Relaxed structures from a DFT study of P on F's site in YOF (R-3m)

They can include metastable forms and reference structures, such as a clean host or a free molecule. Learned potentials proposed many of the starting structures, and made any amorphous part.

A periodic cell (F21O22PY22, charge +5, net moment 1 μB), relaxed in DD-RSH-CAM with forces of up to 0.14 eV/Å left:
66
Lattice="7.5924 -6.5752 0 -7.5924 -2.1917 6.2998 -1.8981 -7.6711 -6.2998" pbc="T T T"
F 0.06 -8.808 -5.638
Y 1.935 -9.874 -4.563
Y -1.836 -9.842 -4.567
Y 3.781 -13.139 -4.534
O 0.061 -10.954 -4.054
O 3.817 -10.976 -3.995
O -1.906 -7.667 -4.046
O 1.81 -7.685 -4.011
O -0.166 -13.209 -2.457
O -1.853 -9.866 -2.35
O 1.906 -9.856 -2.301
O 5.67 -9.752 -2.328
O -3.83 -6.58 -2.307
O -0.009 -6.553 -2.318
O -5.626 -9.82 -2.221
Y 0.009 -10.985 -1.859
Y -1.913 -7.649 -1.869
Y 3.749 -10.985 -1.755
Y 1.888 -7.657 -1.816
Y -5.736 -7.627 -1.79
Y 0.044 -4.399 -1.769
Y -3.717 -10.91 -1.743
Y -1.887 -14.084 -1.463
Y 5.56 -7.792 -1.401
F -7.809 -8.902 -0.822
F -0.014 -8.754 -0.785
F 1.975 -5.512 -0.76
F 0.041 -2.057 -0.794
F -5.558 -12.077 -0.734
F 1.819 -12.086 -0.743
F -1.932 -5.535 -0.663
F -1.895 -12.012 -0.64
F -3.624 -8.688 -0.616
F 3.728 -8.731 -0.594
F -5.825 -7.718 0.605
F 3.817 -4.368 0.643
F -1.873 -14.184 0.747
F 0 -11.026 0.703
F 1.886 -7.581 0.724
F 0.011 -4.448 0.737
F -3.871 -4.335 0.682
F -3.717 -10.912 0.81
F 5.692 -7.701 0.764
Y 0.422 -9.023 1.302
Y -4.097 -8.794 1.584
Y 2.041 -5.364 1.601
Y -2.038 -5.21 1.612
Y -7.644 -8.783 1.743
Y -5.681 -5.559 1.744
Y -1.918 -12.152 1.768
Y 3.844 -8.704 1.834
O -0.707 -7.053 1.812
O -1.849 -9.197 1.878
O -3.722 -6.649 2.135
O -7.592 -6.568 2.318
O 3.787 -6.535 2.283
O -1.895 -3.2 2.314
O 1.965 -9.897 2.394
P -1.533 -7.958 2.748
O -0.477 -8.51 3.734
O -3.679 -8.857 3.899
O -1.777 -5.511 3.898
O -5.588 -5.551 3.981
Y -3.707 -6.624 4.512
Y -5.474 -3.414 4.659
F -1.872 -7.682 5.703

A periodic cell (F21O22PY22, charge +4), relaxed in DD-RSH-CAM:
66
Lattice="7.5924 -6.5752 0 -7.5924 -2.1917 6.2998 -1.8981 -7.6711 -6.2998" pbc="T T T"
F -0.026 -8.747 -5.704
Y 1.89 -9.898 -4.572
Y -1.824 -9.772 -4.618
Y 3.814 -13.131 -4.528
O 3.796 -10.971 -4.017
O 0.041 -10.93 -4.048
O 1.756 -7.762 -4.035
O -1.897 -7.632 -4.019
O -0.183 -13.227 -2.511
O 5.687 -9.667 -2.457
O -1.859 -9.827 -2.36
O 1.883 -9.869 -2.279
O -5.652 -9.787 -2.283
O -3.808 -6.535 -2.268
O 0.009 -6.549 -2.331
Y -0.043 -10.978 -1.839
Y -3.749 -10.886 -1.783
Y 3.795 -10.901 -1.787
Y 1.859 -7.675 -1.766
Y -5.743 -7.614 -1.794
Y -1.893 -7.634 -1.834
Y 0.067 -4.369 -1.837
Y 5.728 -7.611 -1.647
F 0.065 -2.291 -0.759
F -5.626 -12.051 -0.687
F -1.857 -12.055 -0.701
F 1.691 -12.098 -0.724
F -7.561 -8.656 -0.675
F -1.824 -5.408 -0.729
F 1.929 -5.431 -0.727
F 3.808 -8.777 -0.619
F -3.651 -8.708 -0.615
F -0.085 -8.704 -0.617
F 5.76 -7.614 0.608
F -3.832 -4.578 0.647
F 3.803 -4.359 0.646
F -1.899 -14.231 0.664
F -3.687 -10.952 0.765
F -0.069 -10.936 0.838
F -5.613 -7.606 0.774
F 1.869 -7.554 0.765
F 0.067 -4.442 0.781
Y -4.098 -8.961 1.6
Y 0.353 -8.919 1.606
Y -5.783 -5.467 1.634
Y 2.033 -5.364 1.619
Y -1.889 -5.07 1.557
Y -1.916 -12.204 1.663
Y -7.637 -8.778 1.703
Y 3.858 -8.632 1.731
O -0.653 -6.933 2.041
O -1.873 -9.087 2.078
O -3.13 -6.941 2.059
O 2.097 -9.924 2.239
O -1.875 -3.076 2.232
O -7.607 -6.586 2.255
O 3.827 -6.5 2.274
P -1.883 -7.646 2.753
O -5.505 -5.588 3.817
O -3.871 -8.838 3.915
O 0.155 -8.82 3.921
O -1.869 -5.325 3.872
Y -5.58 -3.321 4.538
Y -3.698 -6.588 4.635
Y -0.031 -6.602 4.639
F -1.887 -7.619 5.731

A periodic cell (F21O22PY22, charge +5, atomic moments summing to 0.8 μB), relaxed in r2SCAN with forces of up to 0.13 eV/Å left:
66
Lattice="7.5924 -6.5752 0 -7.5924 -2.1917 6.2998 -1.8981 -7.6711 -6.2998" pbc="T T T"
F 0.032 -8.765 -5.595
Y 3.766 -13.145 -4.525
Y 1.84 -9.931 -4.46
Y -1.796 -9.834 -4.542
O 0 -11.011 -3.965
O 3.78 -10.956 -3.979
O -1.925 -7.653 -4.013
O 1.83 -7.717 -3.94
O -0.094 -13.21 -2.351
O 5.738 -9.76 -2.38
O -5.658 -9.859 -2.289
O -1.877 -9.849 -2.288
O -0.021 -6.562 -2.326
O -3.839 -6.538 -2.277
O 1.832 -9.876 -2.207
Y -3.755 -10.965 -1.808
Y -5.755 -7.636 -1.811
Y -1.93 -7.64 -1.83
Y 0.062 -4.4 -1.826
Y -0.067 -11.015 -1.72
Y 3.769 -10.943 -1.736
Y 1.744 -7.738 -1.684
Y 5.85 -7.794 -1.446
F -3.764 -8.748 -0.797
F 3.81 -8.615 -0.775
F 2.045 -5.577 -0.788
F -1.949 -12.121 -0.728
F 1.811 -12.05 -0.664
F -7.654 -8.808 -0.734
F -1.869 -5.518 -0.693
F 0.12 -2.233 -0.701
F -5.664 -11.997 -0.611
F -0.127 -8.639 -0.6
F -5.764 -7.651 0.637
F 0.113 -4.372 0.593
F -1.923 -14.261 0.671
F -3.729 -11.027 0.687
F 1.956 -7.691 0.671
F 5.76 -7.703 0.737
F -3.768 -4.415 0.7
F -0.112 -10.902 0.798
F 3.759 -4.358 0.773
Y -4.231 -9.025 1.283
Y -1.75 -5.22 1.568
Y -1.916 -12.22 1.672
Y -7.683 -8.78 1.706
Y 0.272 -8.778 1.66
Y 3.852 -8.74 1.749
Y 1.894 -5.498 1.72
Y -5.769 -5.422 1.651
O -1.985 -9.091 1.841
O -3.265 -6.96 1.855
O -0.106 -6.63 2.146
O -7.581 -6.582 2.235
O 1.989 -9.893 2.291
O 3.779 -6.574 2.268
O -1.819 -3.219 2.271
P -2.353 -7.872 2.765
O -3.405 -8.531 3.743
O -0.062 -8.855 3.928
O -5.541 -5.553 3.889
O -2.014 -5.53 3.894
Y -0.045 -6.621 4.531
Y -5.629 -3.281 4.561
Y -3.805 -6.405 4.882
F -1.932 -7.685 5.691
